MACE-MPA-0 (machine-learned potential) predicts that D022 VNi3 (I4/mmm) has a formation enthalpy of -0.25 eV/atom. vdW-DF-cx predicts that Si3CGe2 (I-4m2) has an electronic density of states near the Fermi level (within about 0.2 eV) of 0.069 states/eV per atom. MACE-MPA-0 (machine-learned potential) predicts that PtNbSiP (#129) (remark: without LO-TO splitting) has a highest Γ-point phonon frequency of 303 1/cm. GGA-PBE predicts that La2V3Ni9As7 (P-6) has a formation enthalpy of -0.63 eV/atom. GGA-PBEsol predicts that orthorhombic BaBr₂ has a computed direct band gap of 4.408 eV. PET-OMat-S (machine-learned potential) gives Sn₃Y (#225) (at 2 GPa) (remark: without LO-TO splitting) a highest Γ-point phonon frequency of 112 1/cm. GGA-PBE predicts that Cu₂CdCa₃O₆ (#10) has a formation enthalpy of -1.73 eV/atom. r²SCAN predicts that Al (Fm-3m) has an atomic volume of 15.8 Å³ per atom. Measurements on it find a volume of 16.60 Å³/atom (diffraction). GGA-PBEsol gives PdPt₃ (#65) (-0.5% uniaxial strain along [100]) an atomic volume of 14.9 Å³ per atom. GGA-PBE predicts that Mg₂BaP₂ (#164) (+1.2% biaxial strain in the (10-10) plane) has a lowest optical-branch frequency at the BZ center (negative for an imaginary mode) of 93.35 1/cm and a mean clamped-ion dielectric constant of 8.388. GFN1-xTB (tight binding) predicts that B₆N₅Sb (#8) has an electronic density of states near the Fermi level (within about 0.4 eV) of 0.112 states/eV per atom. Tersoff (force field) predicts that ordered Si₀.₅Ge₀.₅ (#156) (+1.6% biaxial strain in the (0001) plane) has a lowest optical-branch frequency at the BZ center (negative for an imaginary mode) of 76.79 1/cm. GGA-PBEsol gives LiCs₂AsBr₆ (#123) an atomic volume of 31.5 Å³ per atom. r²SCAN predicts that SnGe₂SeTe₂ (#156) has a computed VBM–CBM gap of 0.37 eV. GGA-PBEsol gives ordered Si₀.₅Ge₂.₅N₄ (#82) (remark: doubtful) a hole effective mass m_h* harmonically averaged over directions of 1.415 m₀. HSE06@PBE gives AlB₂N₃ (#63) (at 8 GPa) a computed VBM–CBM gap of 3.77 eV.